Calculated properties

r2SCAN run on CoNi3Ge3Sb (space group Pm) finished: shear modulus = 52 GPa, E = 137 GPa
r2SCAN+rVV10 run on Br3CrRb (space group P2_1/c, #14) finished: largest atom-resolved magnetic moment = 3.52 μB, saturation magnetisation μ_0M_s = 0.00 T, lowest energy among non-FM spin configurations, referenced to FM = -3.1 meV per magnetic atom
r2SCAN+rVV10 run on BaMnO2 (space group I-42d, #122) finished: heat of formation = -2.36 eV/atom
r2SCAN+U run on FMnO (space group Pnma, #62) finished: crystallographic density D_x = 3.88 g cm⁻³, E_hull (compound itself excluded from the hull) = 111 meV/atom
r2SCAN+rVV10 run on BaBiCuS3 (space group Cmcm, #63) finished: compression modulus = 57 GPa
PET-OMAD, anharmonic (SCPH) (on a structure that the potential relaxed and DFT didn't) run on TiNiSi (space group F-43m), temperature: 300 finished: lowest static mode wavenumber in the superlattice at 300 K from SCPH using a machine-learned force field = 101 cm-1, static frequency of the softest cell-doubling mode at 300 K (SCPH, machine-learned potential) = 152 cm-1, static SCPH frequency of the lowest zone-center optical mode (when polar) at 300 K using an MLIP = 297 cm-1, SCPH anharmonicity score at 300 K computed with a machine-learned interatomic potential = 0.14, vibrational free energy at 300 K from SCPH with a machine-learned potential = 20.8 meV/atom, minimum T with no imaginary phonon modes (SCPH + MLIP) = 0.0 K
DD-r2SCANH with spin-orbit coupling run on FO3PRb2 (space group Pnma, #62) finished: lowest direct band-to-band transition energy minus band gap in DD-r2SCANH = 0.00 eV
PBE run on CaH4Rb2 (space group I4/mmm, #139) finished: cell volume per atom = 21.6 A^3/atom; vs lab value: volume 21.43 Å³/atom (diffraction)
PBE run on orthorhombic BMn2 finished: calculated band gap = 0.00 eV; vs lab value: BMn2 (phase not stated): band gap 0 eV (a metal, no gap)
r2SCAN run on BiOsSe (space group P2_1/c, #14) finished: compression modulus = 131 GPa
r2SCAN run on TlPF6 (space group Pa-3) finished: net spin moment = 0.00 Bohr magnetons per atom
r2SCAN+rVV10 run on Ag4C16Cl7Cs3 (space group Pm, #6) finished: crystallographic density D_x = 3.93 g cm⁻³, E_hull (compound itself excluded from the hull) = 47 meV/atom, cohesive energy per atom = 5.52 eV/atom, electronic DOS g(E_F) = 0.01 per eV per atom